Calculated properties

compound & symmetry & system & experiment & method & remark & result \\
\hline
ordered Sn$_{0.25}$Ge$_{0.75}$Se$_{0.75}$Te$_{0.25}$ & Amm2 & biaxially strained by +2% in the (100) plane & - & HSE & - & energy at which optical absorption first reaches 10 per micrometre 1.212 eV; power reflection coefficient at 589 nm 61.79 %; n(589 nm) 5.378; 589 nm extinction coefficient 3.952; n(193 nm) 1.282; 193 nm extinction coefficient 1.958 \\
Mn$_2$IrRh$_2$PtAl$_2$ & P$\bar{4}$m2 & ordered P$\bar{4}$m2 structure with 100% unlike-atom pairs & - & GGA-PBEsol & - & net spin moment 1.11 μ_B/atom \\
SrAu2GeTe4 & I222 & - & - & SevenNet-l3i5 (machine-learned potential) & doubtful: it relaxed to a cell whose proportions differ from the given one's by over 8% & formation energy from the elements -0.49 eV/atom \\
Sr$_3$Ta$_2$TiO$_9$ & P$\bar{3}$m1 & - & - & SevenNet-l3i5 (machine-learned potential) & - & cell volume per atom 13.1 A^3/atom \\
SrRu2O6 & P-31m & +1.5% biaxial strain in the (11-20) plane & - & N12 & - & E(ε) − E(0) 2.136 meV atom⁻¹; mean in-plane stress σ$_∥$ (positive = tensile) 1.922 GPa \\
BaMgPb & P4/nmm & - & - & PET-OMat-S (machine-learned potential) & - & cell volume per atom 35.0 A^3/atom \\
fluorite-type PdH$_2$ & - & - & - & HISS & - & cell volume per atom 7.1 A^3/atom \\
CeBiTe & P4/nmm & biaxially strained by -3% in the (100) plane & - & GGA-PBEsol & doubtful & N(E) within ~0.2 eV of E$_F$ 3.008 states/eV per atom \\
Ga$_2$Al$_2$NAs$_3$ & P$\bar{4}$m2 & - & - & GGA-PBEsol & - & hole effective mass (harmonic mean over directions) 0.143 m₀ \\
C9H7N5 & P-1 & at 1.5 GPa & - & DD-r2SCANH & - & computed E$_g$^dir 6.101 eV \\
TiNi$_4$Al$_5$ & P4/mmm & under biaxial strain of +2% in the (001) plane, other dimensions fixed & - & HSE & - & N(E) within ~0.2 eV of E$_F$ 0.293 states/eV per atom \\
Pb$_4$H$_8$N$_2$S$_2$ & C2/c & keeping the Sn$_4$H$_8$N$_2$S$_2$ lattice & - & r2SCAN+rVV10+SOC & doubtful & average electron effective mass 0.69 m₀ \\
SnSeO & P3$_1$ & biaxially strained by +1% in the (0001) plane & - & mTASK & - & computed E$_g$^dir 2.598 eV \\
CrFe$_2$Cu & I4/mmm & - & - & MACE-MPA-0 (machine-learned potential) & - & elastic stiffness coefficient c$_{44}$ 117.3 GPa; Poisson's ratio from the Hill-averaged bulk and shear moduli 0.243; polycrystalline longitudinal elastic wave velocity v$_l$ 5.363 km s⁻¹; v$_t$ (polycrystal) 3.124 km s⁻¹; elastic Debye temperature θ$_D$ 452.4 K \\
Mn$_4$Pd$_4$Ni & I4/mmm & - & - & GGA-PBEsol & - & computed energy band gap 0.00 eV \\
GeBi6Te10 & R-3m & - & - & HSE06+D3(BJ) & - & computed E$_g$^dir 0.955 eV \\
Ti$_2$ZnN MAX phase & - & biaxially strained by +2% in the (0001) plane & - & r²SCAN & - & N(E) within ~0.2 eV of E$_F$ 0.435 states/eV per atom; E(ε) − E(0) 10.75 meV atom⁻¹; mean in-plane stress σ$_∥$ (positive = tensile) 6.771 GPa \\
Pb4GeS2Se3 & R-3m & - & - & r²SCAN & doubtful & average electron effective mass 0.15 m₀ \\
In$_3$P$_2$As & I$\bar{4}$m2 & - & - & B1WC & - & computed energy band gap 0.97 eV \\
MoPtAl & Cmmm & - & - & OFR2 & doubtful: it includes the strain energy of another functional's geometry & formation energy from the elements -0.40 eV/atom \\
Co$_2$Pd$_5$Ni$_5$ & C2/m & - & - & HSE & - & N(E) within ~0.4 eV of E$_F$ 0.323 states/eV per atom; DOS spin polarization near E$_F$ -35.53 %; largest single-site spin moment (m$_{max}$) 2.343 μB \\
C$_{20}$H$_8$S$_2$ & P2$_1$/c & - & volume = 10.75 Å³/atom (173 K, diffraction) & HSE06+D3(BJ) & - & cell volume per atom 10.5 A^3/atom \\
Ga$_6$BAs$_7$ & R3m & keeping the Al$_6$BAs$_7$ lattice & - & HSE & - & computed E$_g$^dir 0.636 eV \\
Ta$_3$VCo$_2$ & Fmm2 & - & - & HISS & - & N(E) within ~0.2 eV of E$_F$ 0.491 states/eV per atom \\